First-principles data

orthorhombic LiFePO4 (space group Fdd2) (ferromagnetic order) was studied in PBE, where its unit-cell edge length a equals 5.674 angstrom, its unit-cell parameter b equals 11.26 angstrom, its lattice parameter c equals 9.366 angstrom, its crystallographic density D_x equals 3.503 g cm⁻³ and its average distance from each atom to its closest neighbor equals 1.704 angstrom. Experiment gives LiFePO4 (Pnma) a density of 3.44 g/cm³.

Within PBE, monoclinic FeCo2NiB4 (space group Pm) (uniaxial [010] strain of +2%, laterally clamped) (remark: doubtful) is found to have a density of states N(E) averaged over approximately E_F ± 0.2 eV of 0.206 states/eV per atom.

Within PBEsol, rhombohedral WB2 (space group R-3m) is found to have a computed bandgap of 0.00 eV. Experimentally, WB2 (P63/mmc) has a band gap of 0 eV (metallic, no gap).

MgZn2Te3 (space group Cm) was studied in PBEsol0, where its computed direct band gap equals 2.716 eV.

monoclinic WTi2Se6 (space group C2/m) was studied in LDA (remark: doubtful: it includes the strain energy of another functional's geometry), where its E_form equals -0.85 eV atom⁻¹.

monoclinic Cd2Hg2SeTe3 (space group Pm) was studied in WC (remark: doubtful: it includes the strain energy of another functional's geometry), where its E_form equals -0.28 eV atom⁻¹.

orthorhombic AlB3N4 (space group Imm2) was studied in HSE06@PBE, where its computed direct band gap equals 4.558 eV.

orthorhombic Mg2ZrO4 (space group Imma) was studied in MACE-MPA-0 (machine-learned potential), where its E_form equals -3.07 eV atom⁻¹.

SiPb (space group P63mc) was studied in RPBE, where its computed bandgap equals 0.00 eV.

tetragonal CrNi4 (space group I4/m) was studied in PBEsol (remark: without LO-TO splitting), where its highest optical phonon frequency at Γ equals 290 1/cm.

rhombohedral PbFe2ZrO6 (space group R3) was studied in LDA, where its computed direct band gap equals 0.797 eV.

trigonal ordered AlSe0.5S0.5 (space group P3m1) was studied in r2SCAN+D3(BJ), where its crystallographic density D_x equals 2.949 g cm⁻³, its average distance from each atom to its closest neighbor equals 2.373 angstrom, its unit-cell edge length a equals 3.646 angstrom, its lattice parameter c equals 32.28 angstrom and its Al-site bond length averaged over the 4 nearest neighbours equals 2.423 angstrom.

Within PBE, orthorhombic KCaBr2I (space group Pmma) is found to have an E_form of -1.86 eV atom⁻¹.

Within PBE, WMo (space group Cmmm) is found to have a lowest Γ-point phonon frequency excluding acoustic modes (imaginary reported as negative) of 138.3 1/cm.

orthorhombic TiCrNbN3 (space group Imm2) (16 GPa) was studied in PBEsol, where its net spin moment equals 0.27 μ_B/atom.

monoclinic ordered W0.375Mo0.625N (space group Cm) (+2% isotropic strain within the (001) plane) was studied in r2SCAN, where its density of states N(E) averaged over approximately E_F ± 0.4 eV equals 0.349 states/eV per atom.